{"formula": "tetragonal HfMoNb2", "sg": "P4/mmm", "case": "Cr-on-Nb substitution, sublattice concentration 1/16", "xc": "r2SCAN meta-GGA", "lattice parameter a [Å]": 3.239, "c [Å]": 6.905, "mean dopant–neighbour distance over the 13 closest atoms [Å]": 2.957, "relative change in volume per atom [%]": -1.216}
{"formula": "trigonal In3IrRhTi3", "sg": "P3", "case": "Co-on-Rh substitution, sublattice concentration 1/6", "xc": "r2SCAN meta-GGA", "lattice parameter a [Å]": 7.293, "c [Å]": 3.045, "mean dopant–neighbour distance over the 11 closest atoms [Å]": 2.747, "relative change in volume per atom [%]": -0.526}
{"formula": "In2Ga3PAs4", "sg": "Cm", "case": "Sn substituting for In (next to 3 As and 1 P), 1 in 6", "xc": "r2SCAN meta-GGA", "lattice parameter a [Å]": 13.70, "b-axis lattice constant [Å]": 4.101, "c [Å]": 10.07, "mean dopant–neighbour distance over the 4 closest atoms [Å]": 2.639, "relative change in volume per atom [%]": 1.198}
{"formula": "tetragonal Ge2Mo", "case": "Al-on-Ge substitution, sublattice concentration 1/18", "xc": "r2SCAN meta-GGA", "lattice parameter a [Å]": 3.313, "c [Å]": 8.214, "mean dopant–neighbour distance over the 10 closest atoms [Å]": 2.721, "relative change in volume per atom [%]": -0.109}
{"formula": "trigonal S2Se2SnV", "sg": "P-3m1", "xc": "r2SCAN+D3(BJ)", "lattice parameter a [Å]": 3.551, "c [Å]": 11.99}
{"formula": "monoclinic Mo2Ta2W3", "sg": "C2/m", "case": "Hf-on-Ta substitution, sublattice concentration 1/8", "xc": "r2SCAN meta-GGA", "lattice parameter a [Å]": 4.562, "b-axis lattice constant [Å]": 3.186, "c [Å]": 15.97, "mean dopant–neighbour distance over the 8 closest atoms [Å]": 2.807, "relative change in volume per atom [%]": 0.507}
{"formula": "FeAl6", "sg": "Cmcm", "case": "As substituting for Fe, 1 in 4", "xc": "r2SCAN meta-GGA", "lattice parameter a [Å]": 7.534, "b-axis lattice constant [Å]": 6.575, "c [Å]": 8.652, "mean dopant–neighbour distance over the 10 closest atoms [Å]": 2.787, "relative change in volume per atom [%]": 4.699}
{"formula": "Ga4TiO8", "sg": "P-1", "case": "Br substituting for O (next to 3 Ga), 1 in 16", "xc": "r2SCAN meta-GGA", "lattice parameter a [Å]": 2.995, "b-axis lattice constant [Å]": 6.904, "c [Å]": 8.006, "mean dopant–neighbour distance over the 3 closest atoms [Å]": 2.474, "relative change in volume per atom [%]": 8.169}
{"formula": "orthorhombic Ge2MoSi4Ti2", "sg": "C222", "case": "Sn-on-Ge substitution, sublattice concentration 1/8", "xc": "r2SCAN meta-GGA", "lattice parameter a [Å]": 4.778, "b-axis lattice constant [Å]": 8.318, "c [Å]": 6.573, "mean dopant–neighbour distance over the 10 closest atoms [Å]": 2.758, "relative change in volume per atom [%]": 1.520}
{"formula": "hexagonal C2Hf4InMg", "sg": "P-6m2", "case": "Hg-on-In substitution, sublattice concentration 1/4", "xc": "r2SCAN meta-GGA", "remark": "doubtful: the k-mesh, or the interpolation on it, may be too coarse", "lattice parameter a [Å]": 3.293, "c [Å]": 15.23, "mean dopant–neighbour distance over the 12 closest atoms [Å]": 3.205}
{"formula": "cubic Ba2InO6Os", "sg": "Fm-3m", "observed": "a = 8.224 Å (295 K, powder X-ray diffraction)", "xc": "r2SCAN meta-GGA", "remark": "not the ground state", "lattice parameter a [Å]": 8.237}
{"formula": "orthorhombic CeCsCuS3", "sg": "Cmcm", "observed": "a = 4.024, b = 15.154, c = 10.353 Å (single crystal, 173 K, single-crystal X-ray diffraction, on the paper's own axes)", "xc": "DFT (PBEsol)", "lattice parameter a [Å]": 3.999, "b-axis lattice constant [Å]": 15.06, "c [Å]": 10.31}
{"formula": "monoclinic O6Si2Zr", "sg": "C2/c", "case": "Ge-on-Si substitution, sublattice concentration 1/8", "xc": "r2SCAN meta-GGA", "lattice parameter a [Å]": 9.934, "b-axis lattice constant [Å]": 9.222, "c [Å]": 5.409, "mean dopant–neighbour distance over the 4 closest atoms [Å]": 1.737, "relative change in volume per atom [%]": 1.213}
{"formula": "hexagonal Bi3CuLa5", "sg": "P6_3/mcm", "case": "Hf-on-La substitution (8-fold site), sublattice concentration 1/20", "xc": "DFT (PBEsol)", "lattice parameter a [Å]": 9.656, "c [Å]": 6.572, "mean dopant–neighbour distance over the 8 closest atoms [Å]": 3.292, "relative change in volume per atom [%]": -1.499}
{"formula": "cubic CaPPt", "sg": "P2_13", "xc": "r2SCAN meta-GGA", "lattice parameter a [Å]": 6.226, "ρ_calc [g/cc]": 7.325, "average nearest-neighbour interatomic distance [Å]": 2.513, "minimum atomic pair distance r_min [Å]": 2.301}
{"formula": "rock-salt GaTe", "case": "Sb-on-Ga substitution, sublattice concentration 1/16", "xc": "r2SCAN meta-GGA", "lattice parameter a [Å]": 5.899, "mean dopant–neighbour distance over the 6 closest atoms [Å]": 3.029, "relative change in volume per atom [%]": 1.758}